DFT results

When AuCu (Pm-3m) (+1.2% biaxial strain in the (001) plane) is calculated with r2SCAN meta-GGA, the volume per atom is 14.5 A^3/atom. When unstrained AuCu (P4/mmm) is measured, the volume is 14.39 Å³/atom (diffraction).
When TiTaCu5Pt (Pmm2) (-1.2% biaxial strain in the (001) plane) is calculated with EAM (force field), the volume per atom is 13.3 A^3/atom.
We ran r2SCAN meta-GGA on Ru3Si2B2 (Cmmm) and found that its volume per atom is 10.9 A^3/atom.
We ran r²SCAN+rVV10 on NiTa2Se6 (C2/m) (at 1.5 GPa) and found that its volume per atom is 21.0 A^3/atom.
We ran SevenNet-0 (machine-learned potential) on Zr2S3 (C2/m) and found that its volume per atom is 20.6 A^3/atom.
We ran GGA-PBEsol on K2Cu2TiSe4 (C222) and found that its volume per atom is 23.7 A^3/atom.
We ran vdW-DF3-opt1 on Os2Al3Ga (C2) and found that its volume per atom is 14.0 A^3/atom.
We ran HSE06 hybrid DFT on zinc diphosphide (Pna2_1) (at 20 GPa) and found that its volume per atom is 16.6 A^3/atom. As measured, ZnP2 (P41212) at ambient pressure has a volume of 19.99 Å³/atom (diffraction).
When C4H10N2S4 (P2_1/c) (at 8 GPa) is calculated with vdW-DF-cx (remark: doubtful: the k-mesh, or the interpolation on it, may be too coarse), the volume per atom is 8.5 A^3/atom.
We ran HSE06 hybrid DFT on MgHg2Zn3Te6 (P3m1) and found that its volume per atom is 31.9 A^3/atom.
When NbW2Pt2Al4 (C222) (at 8 GPa) is calculated with HSE06 hybrid DFT, the volume per atom is 14.9 A^3/atom.
We ran HSE06 hybrid DFT on SrLa2TiO6 (R-3) and found that its volume per atom is 14.7 A^3/atom.